Simulation summary

| Crystal | Symmetry | System | expt. | Method | Remark | Result |
|---|---|---|---|---|---|---|
| Sc3InAl2N6 | Pm | - | - | LDA | - | calculated largest Eg near the Fermi energy 0.964 eV; calculated HOMO-LUMO energy gap ΔEHL 0.964 eV |
| BaHfS3 | R-3c | - | - | B3PW91 | - | calculated largest Eg near the Fermi energy 2.326 eV; calculated HOMO-LUMO energy gap ΔEHL 2.326 eV |
| HfTi2GeO8 | Cm | In substituting for Ti (5-fold site), 1 in 6 | - | HSE06 | - | calculated largest Eg near the Fermi energy 2.934 eV; calculated HOMO-LUMO energy gap ΔEHL 2.934 eV; total spin moment per cell 1 Bohr magnetons; maximum local spin moment 0.858 Bohr magnetons |
| rhombohedral CuRh2Sc4Zn(10-10) surface | R-3m, #166 | 3.9 Å thick film | - | HSE06 | - | calculated band gap 0.00 eV |
| Au3Ga2Al | - | (001) film, about 10 Å thick ({001} on the underlying tetragonal axes), with Ag for the outermost Au | - | HSE06 | - | calculated band gap 0.00 eV |
| NiCO5 | P1 | sheet, 2 layers | - | r²SCAN | doubtful: the run may have ended in a false, metastable or unconverged electronic or spin state | net magnetic moment μ 0.14 μB/atom |
| monoclinic C5OTi6(010) surface | C2/m, #12 | 13.6 Å thick film | - | vdW-DF3-opt1 | - | work function 4.20 eV |
| cubic Ag4LaSn | F-43m, #216 | neutral Sn vacancy, supercell size: 24 atoms | - | PBEsol | - | DOS within ~0.4 eV of EF 0.249 states/eV per atom |
| tetragonal C2N2Nb3Ti | I4/mmm, #139 | neutral C antisite on the N site, 32-atom supercell, referenced to the pure elements | - | PET-OMat-S (machine-learned potential) | - | formation enthalpy 0.94 eV |
| tetragonal Al2BaS4(100) surface | I422, #97 | 7.7 Å thick film | - | r2SCAN+D4 | - | E_vac − E_VBM 6.52 eV |
| AlGa4P2As3 | Cm | - | - | r2SCAN+D3(BJ) | doubtful: it includes the strain energy of another functional's geometry | E_mix (ref. Al5P2As3 and Ga5P2As3, both Imm2) -3.397 meV per atom |
| β-O2Pb | P4_2/mnm, #136 | Sc substitutional on Pb, substitution level 1/8 | - | r²SCAN | doubtful | total spin moment per cell 0.929 Bohr magnetons; maximum local spin moment 0.134 Bohr magnetons |
| trigonal Si3Zr5 | P-31m, #162 | - | - | r²SCAN | - | DOS within ~0.4 eV of EF 0.477 states/eV per atom |
| B1 NZr(001) surface | - | 15.9 Å thick film | NZr (Fm-3m): work function 3.9 eV | PBEsol | - | work function 2.36 eV |
| tetragonal PtRh5 | P4/mmm, #123 | - | - | vdW-DF-cx | - | calculated band gap 0.00 eV |
| zinc-blende SiGe | F-43m | Rh substituting for Si, 1 in 16 | - | r²SCAN | - | total spin moment per cell 0.940 Bohr magnetons; maximum local spin moment 0.286 Bohr magnetons |
| cubic C2N4Si | Pn-3m, #224 | Ge substitutional on N, substitution level 1/16 | - | r2SCAN+rVV10 | - | energy of substitution 5.30 eV |
| orthorhombic AuCu3 | Pmmm, #47 | - | AuCu3 (Pm-3m): formation enthalpy -29 kJ/mol (320 K) | PBEsol | - | formation enthalpy -0.02 eV/atom |
| monoclinic Co2IrMn3Si6 | C2/m, #12 | - | - | MACE-MPA-0 (machine-learned potential) | - | formation enthalpy -0.45 eV/atom |
| Ti3Ta3C4Si2 | P-3m1 | neutral C interstitial, 48-atom cell, from the pure elements | - | r2SCAN-L | doubtful: it includes the strain energy of another functional's geometry | formation enthalpy 0.38 eV |
| AgAuPdSn | F-43m | (110) surface, 13.8 Å film | - | BEEF-vdW | - | DOS within ~0.2 eV of EF 0.361 states/eV per atom |
| hexagonal Rh3Ta(0001) surface | P6_3/mmc, #194 | 6.6 Å thick film | - | optB88-vdW | - | work function 5.16 eV |
| triclinic AsNaNiO4 | P-1, #2 | - | - | N12-SX | - | calculated largest Eg near the Fermi energy 4.496 eV; calculated HOMO-LUMO energy gap ΔEHL 4.496 eV; maximum local spin moment 1.719 Bohr magnetons |
| monoclinic AgO3Sb | C2/m, #12 | Bi substitutional on Sb, substitution level 1/6 | - | r²SCAN | - | calculated HOMO-LUMO energy gap ΔEHL 0.239 eV |